DFT results

When tetragonal InAlSb₂ (space group P-4m2, No. 115) (at 4 GPa) is calculated with DFT (r2SCAN), the volume is 30.1 Å³/atom.

When hexagonal Cu₄InBi (space group P-6m2, No. 187) is calculated with DFT (PBEsol), the formation energy is 0.24 eV/atom.

When B1 lead monotelluride (-1.5% uniaxial strain along [111]) is calculated with GFN1-xTB (tight binding), the energy relative to the unstrained cell is 0.870 meV/atom and the uniaxial stress, positive in tension is -0.546 GPa.

When monoclinic Co₂PdNi (space group P2₁/m, No. 11) is calculated with WC, the magnetic moment is 1.10 μB/atom.

When hexagonal LiScS₂ (space group P-6m2, No. 187) is calculated with DFT (PBEsol), the density is 2.353 g/cm³, the mean distance to the nearest neighbour is 2.499 Å, the lattice constant a is 4.349 Å, the lattice constant c is 4.998 Å and the mean distance from the Sc site to its 4 nearest neighbours is 2.505 Å.

We ran DFT (r2SCAN) on tetragonal K₂Na₂OI₂ (space group I4/mmm, No. 139) (+5.4% shear strain between [100] and [001]) and found that its energy relative to the unstrained cell is 1.717 meV/atom and its shear stress is 0.332 GPa.

We ran PBE+U on Gd2Cu3Ga5 (space group Ibam) and found that its formation energy is -0.47 eV/atom.

When Cd5S3Se2 (space group R3m) (-1.5% biaxial strain in the (11-20) plane) is calculated with PET-MAD-S 1.6 (machine-learned potential), the volume is 26.3 Å³/atom.

We ran DFT (PBEsol) on rhombohedral Na₂Li₂OS (space group R3m, No. 160) and found that its volume is 15.3 Å³/atom.

When PtCoO₂ delafossite (+2% uniaxial strain along [0001]) is calculated with PET-OMat-S (machine-learned potential), the volume is 10.6 Å³/atom.

When monoclinic Zr₂TiSSe₅ (space group Cm, No. 8) (-1% uniaxial strain along [010]) is calculated with r2SCAN+D3(BJ), the calculated band gap is 0.23 eV.

We ran DFT (PBEsol) on cubic Li₅BiO (space group F-43m, No. 216) (at 4 GPa) and found that its electron effective mass is 0.08 m_e.

We ran DFT (PBE) on Rb2PdBr4 (space group P4/mmm) and found that its electron effective mass is 0.80 m_e.

When cubic LiMgIn₂ (space group F-43m, No. 216) is calculated with DFT (PBE), the density of states within about 0.2 eV of the Fermi level is 0.489 states/eV per atom and the mean Fermi velocity is 9.413 10⁵ m/s.

We ran DFT (PBE) on monoclinic AlGa₂N₃ (space group Cc, No. 9) (-0.5% uniaxial strain along [100]) and found that its electron effective mass is 0.22 m_e.

We ran DFT (PBE) on rhombohedral Li₂TaSbO₆ (space group R3, No. 146) (at 6 GPa) and found that its lowest optical phonon at the zone centre (negative if imaginary) is 175.9 cm⁻¹, its mean electronic relative permittivity is 4.591, its long-wavelength refractive index (mean over directions) is 2.143 and its birefringence (extraordinary less ordinary index) is 0.051.

We ran DFT (PBEsol) on tetragonal WNi (space group P4/mmm, No. 123) (-1.6% biaxial strain in the (001) plane) and found that its density of states within about 0.2 eV of the Fermi level is 0.958 states/eV per atom, its mean Fermi velocity is 4.267 10⁵ m/s, its energy relative to the unstrained cell is 8.037 meV/atom and its mean in-plane stress, positive in tension is -5.887 GPa.

When cubic AgAu₂Sn (space group F-43m, No. 216) is calculated with PET-OMAD-S (machine-learned potential), the lowest optical phonon at the zone centre (negative if imaginary) is 83.29 cm⁻¹.

When NaLi3H8N4 (space group I-4) is calculated with HSE06@PBE, the calculated smallest direct gap is 4.275 eV.

We ran DFT (PBE) on rhombohedral HfVMoC₂ (space group R3m, No. 160) (on the lattice of TiVMoC2) and found that its mean distance to the nearest neighbour is 2.089 Å and its mean distance from the Hf site to its 3 nearest neighbours is 2.177 Å.

We ran DFT (PBEsol) on monoclinic LaScTa₂O₈ (space group Cm, No. 8) (-1% uniaxial strain along [100]) and found that its energy relative to the unstrained cell is 0.580 meV/atom and its uniaxial stress, positive in tension is -1.116 GPa.

We ran DFT (PBEsol) on cubic barium metastannate (started as Pm-3m) and found that its lowest optical phonon at the zone centre (negative if imaginary) is 126.4 cm⁻¹.

Measurements on WN (P-6m2) find a volume of 10.23 Å³/atom (diffraction). When delta-tungsten mononitride is calculated with DFT (PBE), the volume is 10.3 Å³/atom.

We ran AM05 on YInAl2N4 (space group Pmmm) (remark: doubtful) and found that its electron effective mass is 0.30 m_e.